Simulation summary

formula; symmetry; system; expt.; method; theoretical band gap [eV]
NaMnCrTe2; I-4m2; -; -; HSE06; 1.08
Ag5RbS3; P4/nbm, No. 125; -; -; HSE06; 0.35
MnGaGe; P4/nmm; -; -; r²SCAN; 0.00
Zn2P2Se6; R-3, No. 148; -; -; HSEsol; 2.22
SiO2; I-43m, No. 217; -; SiO2 (phase not stated): band gap = 9.1 eV (298 K); GW (G0W0@r2SCAN); 9.85
TiGd4O4Se4; C2/m, No. 12; -; band gap = 0.38 eV (polycrystal, transport gap); PBE; 0.45
Ta2NaKO6; I4/mmm, No. 139; -; -; r²SCAN; 2.70
CdCu2SiS4; I-42m, No. 121; -; CdCu2SiS4 (orthorhombic, Pmn21): band gap = 2.45 eV; DD-r2SCANH with spin-orbit coupling; 2.59
CuY2Se3Br; P3m1, No. 156; -; -; HSE06; 1.35
NaB2F7; P1, No. 1; -; -; DD-r2SCANH; 15.78
natisite-type TiLi2SiO5; -; -; -; HSE06; 5.25
TcTa; Pm-3m, No. 221; -; -; r²SCAN; 0.00
V4MnO5; P21/m, No. 11; -; -; r2SCAN+U; 1.55
Mg2PO4Cl; Pna21, No. 33; -; -; GW (G0W0@r2SCAN); 8.80
CoYP; I41md, No. 109; ISPIN = 1; -; r²SCAN; 0.00
RbAlSiS4; I-4; -; -; GW (G0W0@r2SCAN); 5.88
Ba2OBr2; Ibam, No. 72; -; -; HSE06; 4.42
ZrOS; P3m1, No. 156; -; -; HSE06; 2.56
Be3Cs2S4; Ibam, No. 72; -; -; HSE06; 3.94
CrVTeBr3; Pmc21; -; -; r2SCAN+U+rVV10; 0.15
Mn4MgY; F-43m, No. 216; -; -; r²SCAN; 0.00
MoLiN2; P63/mmc, No. 194; -; -; r²SCAN; 0.00
L10 PtMn; -; -; band gap = 0 eV (metallic, no gap); PBE; 0.00
chalcopyrite-type ZnSiP2; -; -; band gap = 2.07 eV (experimental pseudodirect gap quoted from Landolt-Börnstein); GW (G0W0@r2SCAN); 2.12